Calculated properties

## spinel In2MgS4
DFT (PBEsol) results
lattice constant a: 10.75 Å
density: 4.090 g/cm³
mean distance to the nearest neighbour: 2.505 Å
shortest distance from Mg to its first shell of neighbours: 2.463 Å
longest distance from Mg to its first shell of neighbours: 2.463 Å
lab value: a = 10.719 Å (spinel), density 4.132 g/cm³ (spinel, X-ray density)

## monoclinic Al2Ga3P4As (space group Cm, No. 8), +1% uniaxial strain along [001]
DFT (PBEsol) results
lattice constant a: 12.90 Å
lattice constant b: 3.880 Å
lattice constant c: 9.608 Å
density: 3.678 g/cm³
mean distance to the nearest neighbour: 2.371 Å
shortest distance from P to its first shell of neighbours: 2.356 Å

## tetragonal ZnPd2Ti (space group P4/mmm, No. 123), +2% biaxial strain in the (001) plane
DFT (PBEsol) results
lattice constant a: 3.284 Å
lattice constant c: 5.524 Å
density: 9.088 g/cm³
mean distance to the nearest neighbour: 2.701 Å
shortest distance from Zn to its first shell of neighbours: 2.700 Å
longest distance from Zn to its first shell of neighbours: 2.762 Å

## trigonal Ni2Bi2Cs2O7 (space group P-3m1, No. 164)
PBE+U results
lattice constant a: 6.002 Å
lattice constant c: 9.036 Å

## tetragonal SbNbS4 (space group I-4, No. 82)
DFT (PBEsol) results
lattice constant a: 5.524 Å
lattice constant c: 10.90 Å
density: 3.425 g/cm³
mean distance to the nearest neighbour: 2.331 Å

## PtZnSeTe (space group P4/mmm), +2.4% uniaxial strain along [110]
DFT (r2SCAN) results
lattice constant a: 3.899 Å
lattice constant c: 5.428 Å
density: 9.400 g/cm³
mean distance to the nearest neighbour: 2.714 Å
shortest distance from Zn to its first shell of neighbours: 2.714 Å
longest distance from Zn to its first shell of neighbours: 2.799 Å

## TiCoSi (space group Pnma)
DFT (PBE) results
lattice constant a: 6.121 Å
lattice constant b: 3.710 Å
lattice constant c: 6.890 Å
lab value: a = 6.1 Å (powder, Guinier X-ray diffraction, on the paper's own axes)

## hexagonal Pb2Os3Gd (space group P6/mmm, No. 191), at 3 GPa
DFT (PBEsol) results
lattice constant a: 5.609 Å
lattice constant c: 4.367 Å
density: 15.94 g/cm³
mean distance to the nearest neighbour: 2.805 Å
mean distance from the Gd site to its 18 nearest neighbours: 3.449 Å

## monoclinic SnSi4C (space group Cm, No. 8), -0.75% biaxial strain in the (010) plane
DFT (PBE) results
lattice constant a: 10.24 Å
lattice constant b: 3.733 Å
lattice constant c: 12.43 Å
density: 3.399 g/cm³
mean distance to the nearest neighbour: 2.136 Å
shortest distance from Si to its first shell of neighbours: 1.871 Å

## trigonal NbSi7C8 (space group P3m1, No. 156)
DFT (PBEsol) results
lattice constant a: 3.108 Å
lattice constant c: 20.72 Å
density: 3.696 g/cm³
mean distance to the nearest neighbour: 1.904 Å

## monoclinic PtZrP2Cl2 (space group Pm, No. 6)
PBE+D3(BJ) results
lattice constant a: 4.450 Å
lattice constant b: 3.933 Å
lattice constant c: 7.132 Å
density: 5.584 g/cm³
mean distance to the nearest neighbour: 2.390 Å
β of the conventional cell: 93.10 °

## Sb (space group Pm-3m)
DFT (PBE) results
lattice constant a: 3.110 Å
density: 6.719 g/cm³
mean distance to the nearest neighbour: 3.110 Å
lab value: a = 3.16 Å (diffraction); Sb (hexagonal, R-3m): density 6.69 g/cm³ (293 K)

## rhombohedral Ca3SiGe5 (space group R3, No. 146), -2.4% biaxial strain in the (0001) plane
DFT (PBE) results
lattice constant a: 6.816 Å
lattice constant c: 15.27 Å
density: 4.146 g/cm³
mean distance to the nearest neighbour: 2.662 Å
shortest distance from Ge to its first shell of neighbours: 2.451 Å
longest distance from Ge to its first shell of neighbours: 2.527 Å

## trigonal Al2Mo3Ti3C4 (space group P-3m1, No. 164), at 4 GPa
DFT (r2SCAN) results
lattice constant a: 3.042 Å
lattice constant c: 18.38 Å
density: 6.013 g/cm³
mean distance to the nearest neighbour: 2.212 Å
shortest distance from Al to its first shell of neighbours: 2.782 Å
longest distance from Al to its first shell of neighbours: 3.042 Å

## InGaSSe (space group R3m), +1.5% uniaxial strain along [11-20]
r2SCAN+D3(BJ) results
lattice constant a: 3.808 Å
density: 4.801 g/cm³
mean distance to the nearest neighbour: 2.489 Å
shortest distance from Ga to its first shell of neighbours: 2.470 Å
longest distance from Ga to its first shell of neighbours: 2.615 Å
mean transverse strain: -0.409 %

## 8H-ZnS
DFT (PBEsol) results
lattice constant a: 3.788 Å
lattice constant c: 24.77 Å
density: 4.206 g/cm³
mean distance to the nearest neighbour: 2.320 Å
lab value: a = 3.82, c = 24.96 Å (8H); ZnS (α, P63mc): density 4.087 g/cm³

## V2Fe8Co13B6 (space group Fm-3m)
DFT (PBE) results
lattice constant a: 10.47 Å

## monoclinic V6O13 (space group C2/m, No. 12), -1% biaxial strain in the (001) plane
DFT (PBE) results
lattice constant a: 11.82 Å
lattice constant b: 3.643 Å
lattice constant c: 10.36 Å
density: 3.891 g/cm³
mean distance to the nearest neighbour: 1.754 Å
shortest distance from O to its first shell of neighbours: 1.642 Å
lab value: V6O13 (C2/m): a = 11.922, b = 3.68, c = 10.138 Å (on the paper's own axes); unstrained V6O13 (C2/m): density 3.92 g/cm³

## B1 VC, at 5 GPa
DFT (PBEsol) results
lattice constant a: 4.096 Å
density: 6.086 g/cm³
mean distance to the nearest neighbour: 2.048 Å
shortest distance from C to its first shell of neighbours: 2.048 Å
longest distance from C to its first shell of neighbours: 2.048 Å
change in volume: -1.466 %
lab value: VC (cubic, Fm-3m) at ambient pressure: density 5.71 g/cm³ (theoretical density); VC (face-centred cubic, Fm-3m) at ambient pressure: a = 4.192 Å

## Cu3Zn2 (space group R-3m), +3% biaxial strain in the (0001) plane
DFT (PBE) results
lattice constant a: 2.721 Å
lattice constant c: 31.42 Å
density: 7.947 g/cm³
mean distance to the nearest neighbour: 2.575 Å
shortest distance from Cu to its first shell of neighbours: 2.552 Å
longest distance from Cu to its first shell of neighbours: 2.721 Å

## orthorhombic Bi2S3 (space group Pnma, No. 62), +2% uniaxial strain along [010]
PBE+D3(BJ) results
lattice constant a: 11.06 Å
lattice constant b: 4.056 Å
lattice constant c: 10.88 Å
density: 6.994 g/cm³
mean distance to the nearest neighbour: 2.689 Å
shortest distance from Bi to its first shell of neighbours: 2.636 Å
lab value: Bi2S3 (Pnma): a = 11.322 Å (powder X-ray diffraction, on the paper's own axes); unstrained Bi2S3 (orthorhombic, Pnma): density 6.81 g/cm³

## monoclinic ZrHfCo4Si4 (space group C2/m, No. 12)
DFT (PBEsol) results
lattice constant a: 10.27 Å
lattice constant b: 3.705 Å
lattice constant c: 7.406 Å
density: 7.806 g/cm³
mean distance to the nearest neighbour: 2.350 Å
β of the conventional cell: 111.1 °

## orthorhombic C (space group Fmmm, No. 69), +1% uniaxial strain along [100]
rev-vdW-DF2 results
lattice constant a: 2.491 Å
lattice constant b: 4.262 Å
lattice constant c: 6.675 Å
density: 2.251 g/cm³
mean distance to the nearest neighbour: 1.423 Å
shortest distance from C to its first shell of neighbours: 1.423 Å
lab value: C (Fmmm): a = 2.456, b = 4.254, c = 6.696 Å (diffraction, on the paper's own axes); unstrained C (phase not stated): density 3.52 g/cm³ (denser of two forms listed)

## monoclinic H2CdO2, -1% uniaxial strain along [100]
DFT (PBEsol) results
lattice constant a: 6.511 Å
lattice constant b: 10.07 Å
lattice constant c: 3.431 Å
density: 4.965 g/cm³
mean distance to the nearest neighbour: 1.249 Å
longest distance from O to its first shell of neighbours: 1.015 Å
lab value: H2CdO2 (Cm): b = 10.223 Å (X-ray diffraction, on the paper's own axes); unstrained H2CdO2 (γ, monoclinic Im, Cm): density 4.81 g/cm³ (powder, directly measured density, not X-ray)